crystal; space group; system; functional; remark; result; experiment
tetragonal NiPtAuTa; I-4m2; on the lattice of TaIrPtNi; DFT (LDA); -; "near-Fermi-level density of states (DOS, window half-width ≈ 0.2 eV) 0.887 states/eV per atom; Fermi velocity averaged over the Fermi surface 2.191 10⁵ m/s; maximum site-projected spin moment 0.000 μ_B"; -
rhombohedral TaK7O6; R3; -; hybrid DFT (HSE06); -; calculated bandgap 3.53 eV; -
trigonal ordered Zn0.5Hg0.5S; P3m1; -; SevenNet-l3i5+D3(BJ) (machine-learned potential); -; E_f -0.50 eV/atom; -
orthorhombic CdSnSeTe; Pmc2_1; on the lattice of SnGeSeTe; r2SCAN+rVV10; -; lowest zone-center optical phonon frequency (negative if imaginary) 16.86 cm-1; -
RbFeSe2; I-4m2; -; DFT (r2SCAN); "not the ground state; doubtful: it relaxed to a cell whose proportions differ from the given one's by over 8%"; mean atomic volume 28.1 Å3/atom; -
rhombohedral Ta2AgLiO6; R3; -; B3LYP; -; mean atomic volume 12.0 Å3/atom; -
tetragonal AuNiRu4; P4/mmm; -; GAM; doubtful; net magnetization 0.16 μB/atom; -
tetragonal CuRuZrMg; P4mm; -; DFT (r2SCAN); -; ρ(300 K) 26.0 μΩ·cm; -
tetragonal Al2Rh3Fe; P4/mmm; -; DFT (r2SCAN); -; lowest zone-center optical phonon frequency (negative if imaginary) 118.2 cm-1; -
tetragonal CdLiCs2F6; I4/mmm; -; hybrid DFT (HSE06); doubtful: it relaxed to a cell whose proportions differ from the given one's by over 8%; E_f -2.32 eV/atom; -
orthorhombic CaBaSi; Pnma; -; DFT-PBEsol; -; mean atomic volume 31.7 Å3/atom; -
trigonal Al2C; P-3m1; -; hybrid DFT (HSE06); -; near-Fermi-level density of states (DOS, window half-width ≈ 0.2 eV) 0.281 states/eV per atom; -
rhombohedral InAlRaBr6; R3; -; rVV10; -; energy relative to the composition-weighted average of RaIn2Br6 and RaAl2Br6 in their R3 forms -9.491 meV/atom; -
trigonal MoTa5; P-3m1; -; SevenNet-0 (machine-learned potential); -; mean atomic volume 17.8 Å3/atom; -
monoclinic ZrGe2O6; Cm; -; DFT (r2SCAN); -; "lowest zone-center optical phonon frequency (negative if imaginary) 72.06 cm-1; average electronic part of the relative permittivity 4.162; long-wavelength refractive index n∞ averaged over polarisation directions 2.040"; -
Sr2Ta2O7; Cmcm; -; RS-DDH; -; calculated bandgap 5.17 eV; band gap 4.6 eV